orthorhombic Mn2OsSi [No. 47], (100) biaxial strain, ε = -1.2%
functional: DFT-PBEsol
remark: doubtful
cell length a: 2.926 Å
lattice constant b: 3.974 Å
c lattice constant: 4.057 Å
crystal density: 11.55 g cm⁻³
average nearest-neighbor distance: 2.468 Å
shortest Os–X distance (X in the first shell): 2.468 Å

orthorhombic Ti3TaNb2W3Al3 [No. 44], (001) biaxial strain, ε = -1%
functional: DFT-r2SCAN
cell length a: 4.481 Å
lattice constant b: 13.44 Å
c lattice constant: 6.497 Å
crystal density: 9.703 g cm⁻³
average nearest-neighbor distance: 2.763 Å
shortest Ta–X distance (X in the first shell): 2.764 Å

tetragonal MgPd5Te [No. 123]
functional: DFT-r2SCAN
cell length a: 4.028 Å
c lattice constant: 7.321 Å
crystal density: 9.562 g cm⁻³
average nearest-neighbor distance: 2.697 Å

hexagonal barium bromide
functional: DFT-r2SCAN
cell length a: 8.543 Å
c lattice constant: 4.882 Å
crystal density: 4.797 g cm⁻³
average nearest-neighbor distance: 3.322 Å
shortest Br–X distance (X in the first shell): 3.226 Å
maximum distance from Br to its first-shell neighbors: 3.914 Å
experimental value: BaBr2 (Pnma): density = 4.78 g/cm³ (298 K)

trigonal YScGaN3 [No. 156], ε_[1-100] = +1.5%, uniaxial
functional: DFT-r2SCAN
cell length a: 3.278 Å
c lattice constant: 7.747 Å
crystal density: 5.725 g cm⁻³
average nearest-neighbor distance: 2.235 Å
shortest N–X distance (X in the first shell): 2.175 Å
maximum distance from N to its first-shell neighbors: 2.381 Å

tetragonal YCo2Ge2 [No. 139], (001) biaxial strain, ε = +1.5%
functional: DFT-r2SCAN
cell length a: 3.982 Å
c lattice constant: 9.946 Å
crystal density: 7.414 g cm⁻³
average nearest-neighbor distance: 2.478 Å
shortest Ge–X distance (X in the first shell): 2.324 Å
maximum distance from Ge to its first-shell neighbors: 2.576 Å
experimental value: unstrained YCo2Ge2 (ThCr2Si2-type tetragonal, I4/mmm): a = 3.97, c = 10.06 Å (300 K, powder x-ray diffraction)

orthorhombic aluminum monotelluride [No. 42]
functional: r²SCAN+D3(BJ)
cell length a: 4.087 Å
lattice constant b: 17.62 Å
c lattice constant: 7.038 Å
crystal density: 4.052 g cm⁻³
average nearest-neighbor distance: 2.612 Å

trigonal Ti2Si3C5 [No. 156]
functional: DFT-r2SCAN
cell length a: 3.176 Å
c lattice constant: 13.06 Å
crystal density: 3.493 g cm⁻³
average nearest-neighbor distance: 1.921 Å

cubic BaIn2 [No. 227]
functional: DFT-r2SCAN
cell length a: 9.078 Å
crystal density: 6.515 g cm⁻³
average nearest-neighbor distance: 3.394 Å

tetragonal HfAg5 [No. 123]
functional: DFT-r2SCAN
cell length a: 2.961 Å
c lattice constant: 12.30 Å
crystal density: 11.06 g cm⁻³
average nearest-neighbor distance: 2.905 Å
shortest Ag–X distance (X in the first shell): 2.889 Å
maximum distance from Ag to its first-shell neighbors: 2.999 Å

monoclinic YSc2In2N5 [No. 8], (001) biaxial strain, ε = +3%
functional: DFT-r2SCAN
cell length a: 11.20 Å
lattice constant b: 3.390 Å
c lattice constant: 8.001 Å
crystal density: 6.095 g cm⁻³
average nearest-neighbor distance: 2.250 Å
shortest Sc–X distance (X in the first shell): 2.188 Å

delafossite InCuO2 [No. 166]
functional: DFT-r2SCAN
cell length a: 3.307 Å
c lattice constant: 17.32 Å
crystal density: 6.388 g cm⁻³
average nearest-neighbor distance: 1.917 Å
In–neighbour distance averaged over the 6 closest atoms: 2.183 Å
experimental value: a = 3.29, c = 17.39 Å (3-layer polytype, powder)

orthorhombic ordered In0.25Ga0.75As [No. 25], (010) biaxial strain, ε = -0.5%
functional: DFT-HSE06
cell length a: 4.067 Å
lattice constant b: 8.218 Å
c lattice constant: 5.760 Å
crystal density: 5.379 g cm⁻³
average nearest-neighbor distance: 2.477 Å
shortest As–X distance (X in the first shell): 2.450 Å

β-SrSi2 [I41/amd]
functional: DFT-r2SCAN
cell length a: 4.446 Å
c lattice constant: 13.82 Å
crystal density: 3.496 g cm⁻³
average nearest-neighbor distance: 2.611 Å
min. NN distance for Sr: 3.195 Å
experimental value: a = 4.429, c = 13.842 Å (diffraction), density = 3.51 g/cm³ (α-ThSi2 type, high-pressure high-temperature synthesised form, X-ray diffraction)

monoclinic YVOSe2 [No. 12], under 2.5 GPa
functional: DFT-r2SCAN
cell length a: 11.51 Å
lattice constant b: 3.661 Å
c lattice constant: 8.329 Å
crystal density: 5.943 g cm⁻³
average nearest-neighbor distance: 2.317 Å
shortest V–X distance (X in the first shell): 1.993 Å

monoclinic Cu2HgSnSTe3 [No. 8], under 3 GPa
functional: DFT-r2SCAN
cell length a: 8.449 Å
lattice constant b: 8.484 Å
c lattice constant: 7.232 Å
crystal density: 6.752 g cm⁻³
average nearest-neighbor distance: 2.432 Å
shortest Te–X distance (X in the first shell): 2.534 Å

orthorhombic MgMnPt2 [No. 47], under 1.5 GPa
functional: DFT-r2SCAN
cell length a: 3.505 Å
lattice constant b: 4.140 Å
c lattice constant: 4.141 Å
crystal density: 12.97 g cm⁻³
average nearest-neighbor distance: 2.712 Å
shortest Pt–X distance (X in the first shell): 2.712 Å

tetragonal In2Al2SbAs3 [No. 115], ε_[001] = +0.75%, uniaxial
functional: DFT-HSE06
cell length a: 4.232 Å
c lattice constant: 12.09 Å
crystal density: 4.834 g cm⁻³
average nearest-neighbor distance: 2.570 Å
shortest As–X distance (X in the first shell): 2.501 Å
maximum distance from As to its first-shell neighbors: 2.641 Å

cubic Ti3In [No. 221]
functional: DFT-r2SCAN
cell length a: 4.154 Å
crystal density: 5.988 g cm⁻³
average nearest-neighbor distance: 2.937 Å

ZrTi2O [Cmmm]
functional: DFT-r2SCAN
cell length a: 4.665 Å
lattice constant b: 8.399 Å
c lattice constant: 3.023 Å
crystal density: 5.692 g cm⁻³
average nearest-neighbor distance: 2.145 Å

tetragonal ordered AlP0.5As0.5 [No. 115], (110) biaxial strain, ε = -3%
functional: DFT-r2SCAN
cell length a: 3.939 Å
c lattice constant: 10.81 Å
crystal density: 3.171 g cm⁻³
average nearest-neighbor distance: 2.382 Å
shortest Al–X distance (X in the first shell): 2.361 Å
maximum distance from Al to its first-shell neighbors: 2.416 Å

trigonal GaAl2P2Sb [No. 156]
functional: DFT-PBEsol
cell length a: 4.014 Å
c lattice constant: 9.872 Å
crystal density: 3.705 g cm⁻³
average nearest-neighbor distance: 2.406 Å

trigonal Zr2SnS2Se4 [No. 156], ε_[11-20] = +2.4%, uniaxial
functional: r²SCAN+D3(BJ)
cell length a: 3.762 Å
c lattice constant: 18.14 Å
crystal density: 5.015 g cm⁻³
average nearest-neighbor distance: 2.631 Å
shortest S–X distance (X in the first shell): 2.561 Å
maximum distance from S to its first-shell neighbors: 2.627 Å

In2AlN2P [P3m1]
functional: DFT-r2SCAN
cell length a: 3.613 Å
c lattice constant: 17.88 Å
crystal density: 5.188 g cm⁻³
average nearest-neighbor distance: 2.101 Å

tetragonal Cu2CoBr4 [No. 121]
functional: DFT-HSE06
cell length a: 5.794 Å
c lattice constant: 11.11 Å
crystal density: 4.505 g cm⁻³
average nearest-neighbor distance: 2.445 Å
Cu–neighbour distance averaged over the 4 closest atoms: 2.483 Å

ScZnAlO4 [R3m], +1.2% uniaxial strain along [0001]
functional: DFT-r2SCAN
cell length a: 3.210 Å
c lattice constant: 25.62 Å
crystal density: 4.388 g cm⁻³
average nearest-neighbor distance: 1.934 Å
shortest O–X distance (X in the first shell): 1.853 Å
maximum distance from O to its first-shell neighbors: 2.136 Å

NaZn2GaO4 [I-42m], -1% biaxial strain in the (110) plane
functional: DFT-r2SCAN
cell length a: 4.833 Å
c lattice constant: 8.300 Å
crystal density: 4.925 g cm⁻³
average nearest-neighbor distance: 1.926 Å
shortest Zn–X distance (X in the first shell): 1.978 Å
maximum distance from Zn to its first-shell neighbors: 1.984 Å

orthorhombic HfRh2Zn [No. 71]
functional: DFT-r2SCAN
cell length a: 4.401 Å
lattice constant b: 4.403 Å
c lattice constant: 6.230 Å
crystal density: 12.37 g cm⁻³
average nearest-neighbor distance: 2.696 Å
Zn–neighbour distance averaged over the 8 closest atoms: 2.696 Å

orthorhombic bismuth niobate [No. 36], (001) biaxial strain, ε = +2%
functional: DFT-r2SCAN
cell length a: 3.993 Å
lattice constant b: 15.40 Å
c lattice constant: 5.568 Å
crystal density: 7.095 g cm⁻³
average nearest-neighbor distance: 2.024 Å
shortest Bi–X distance (X in the first shell): 2.256 Å
experimental value: unstrained BiNbO4 (phase not stated): density = 7.297 g/cm³ (from XRD lattice parameters)

tetragonal Be2SnGeAs4 [No. 82], (001) biaxial strain, ε = +1%
functional: DFT-HSE06
cell length a: 5.555 Å
c lattice constant: 10.98 Å
crystal density: 4.989 g cm⁻³
average nearest-neighbor distance: 2.334 Å
shortest Sn–X distance (X in the first shell): 2.598 Å
maximum distance from Sn to its first-shell neighbors: 2.598 Å

trigonal NbMoS3Se [No. 156], ε_[11-20] = -1.5%, uniaxial
functional: r²SCAN+D3(BJ)
cell length a: 3.285 Å
c lattice constant: 12.38 Å
crystal density: 5.277 g cm⁻³
average nearest-neighbor distance: 2.449 Å
shortest Se–X distance (X in the first shell): 2.522 Å
maximum distance from Se to its first-shell neighbors: 2.536 Å

tetragonal scheelite BiVO4 [I41/a]
functional: DFT-r2SCAN
cell length a: 5.121 Å
c lattice constant: 11.62 Å
crystal density: 7.059 g cm⁻³
average nearest-neighbor distance: 1.841 Å
shortest V–X distance (X in the first shell): 1.723 Å
maximum distance from V to its first-shell neighbors: 1.723 Å
experimental value: a = 5.147, c = 11.722 Å (tetragonal scheelite type); BiVO4 (pucherite, Pbcn): density = 6.57 g/cm³